DFT results

Crystal	Space group	System	Method	Remark	Result	measured
Zn2SSe	R3m	-	MACE-MPA-0+D3(BJ) (machine-learned potential)	-	cell volume per atom 21 Å3/atom	-
SiSe$_2$	No. 43	-	r²SCAN	-	cell volume per atom 30 Å3/atom	SiSe2 (Ibam): volume = 28.25 Å³/atom (diffraction)
Ti4Pt4Si3Ge	P-43m	-	PET-OMAD-S (machine-learned potential)	-	G$_H$ 66.41 GPa; isotropic Young's modulus in the Voigt–Reuss–Hill (VRH) scheme 176.3 GPa; highest zone-center phonon frequency of the computed cell 367.0 cm⁻¹; enthalpy of mixing ΔH$_{mix}$ from the F$\bar{4}$3m end members TiPtGe and TiPtSi -0.398 meV atom⁻¹; Poisson's ratio (Voigt–Reuss–Hill average) 0.327; polycrystalline longitudinal elastic wave velocity v$_l$ 5.268 km/s	-
SnCuSr	No. 194	-	HSE	-	frequency of the lowest Γ-point optical mode (negative values denote imaginary frequencies) 54.54 cm⁻¹	-
AlW	No. 129	-	HSE12s+SOC	-	theoretical energy gap 0.0 eV	-
VS$_2$	No. 205	cell parameters taken from MnS$_2$	TM	-	net spin moment 1.0 μB/atom	-
Ti$_2$MgB$_6$	No. 191	-	GGA-PBEsol	-	single-crystal elastic constant C33 418.1 GPa; single-crystal elastic constant C44 197.9 GPa; Poisson's ratio (Voigt–Reuss–Hill average) 0.130; polycrystalline longitudinal elastic wave velocity v$_l$ 11.46 km/s; S-wave velocity of the polycrystalline material 7.474 km/s; Debye temperature (elastic) 1188 K	-
Ga$_2$Tl$_2$S$_3$Te	No. 156	under 1 GPa pressure	rVV10	-	cell volume per atom 27 Å3/atom	-
Zn$_2$Ru$_2$CaB	No. 123	-	TPSS	-	cell volume per atom 16 Å3/atom	-
AlInP$_2$	No. 122	-1.5% isotropic strain within the (001) plane	HSE	-	perpendicular strain ε$_⊥$ along the (001) normal 1.522 %	-
ZrHfCB	No. 123	-	SCAN	-	mean density of states in a window of roughly ±0.2 eV centred on E$_F$ 0.346 states/eV per atom; ⟨v$_F$⟩ 7.030 10⁵ m/s	-
ScIrSn	F-43m	-	MACE-MPA-0 (machine-learned potential)	-	frequency of the lowest Γ-point optical mode (negative values denote imaginary frequencies) 121.1 cm⁻¹	-
CdCu$_2$SiSe$_2$Te$_2$	No. 42	-	GGA-PBEsol	-	frequency of the lowest Γ-point optical mode (negative values denote imaginary frequencies) 39.14 cm⁻¹	-
Zn$_4$S$_3$Te	No. 160	-	vdW-DF2	-	cell volume per atom 24 Å3/atom	-
W$_3$Ti$_3$Ge$_2$Si	No. 189	-	rev-vdW-DF2	doubtful: it includes the strain energy of another functional's geometry	E$_f$ -0.3 eV per atom	-
4H-SiC	No. 186	-1% isotropic strain within the (11$\bar{2}$0) plane	MEAM (force field)	-	ΔE vs. the undeformed cell 3.239 meV atom⁻¹; half-trace of the in-plane stress tensor (compression negative) -5.054 GPa	-